At the DD-r²SCANH level, orthorhombic MgSiAs2 [Pna2_1] shows a theoretical band gap Eg of 2.34 eV. When MgSiAs2 (I-42d) is measured, the band gap is 1.83 eV.
According to optB88-vdW, orthorhombic BaO3 [Aea2] has a theoretical band gap Eg of 2.09 eV.
At the r²SCAN+D3(BJ) level, orthorhombic Li2CdSiS2Te2 [Fmm2] shows a theoretical band gap Eg of 1.21 eV.
According to rVV10, monoclinic CH4 [C2/c] (at 8 GPa) has a theoretical band gap Eg of 8.11 eV.
According to DFT-PBEsol, monoclinic Cu2Au2Ag [C2/c] ((001) plane strained biaxially by +0.75%) has a theoretical band gap Eg of 0.00 eV.
According to HISS+SOC, monoclinic MgCd3S2Te2 [Pm] (fixed MgZn3S2Te2 cell) has a theoretical band gap Eg of 2.17 eV.
At the DFT-PBEsol level, monoclinic ordered CdI1.5Cl1.5 [C2] ((001) plane strained biaxially by +3%) shows a theoretical band gap Eg of 2.24 eV.
At the rVV10 level, cubic Co4N [Pm-3m] ((001) plane strained biaxially by +0.8%) shows a theoretical band gap Eg of 0.00 eV.
At the r²SCAN+rVV10 level, Ru2W3CN4 [P3m1] (on the lattice of Ti2W3CN4) shows a theoretical band gap Eg of 0.00 eV.
At the DFT-HSE06 level, rhombohedral InGa4PAs4 [R3m] ((0001) plane strained biaxially by -0.75%) shows a theoretical band gap Eg of 0.94 eV.
At the DFT-HSE06 level, monoclinic Ag5Sn [C2] ((100) plane strained biaxially by -2%) shows a theoretical band gap Eg of 0.00 eV.
At the HISS level, CoPdNi4 [P3m1] (+1.2% uniaxial strain along [11-20]) (remark: doubtful: the cell isn't fully relaxed) shows a theoretical band gap Eg of 0.00 eV.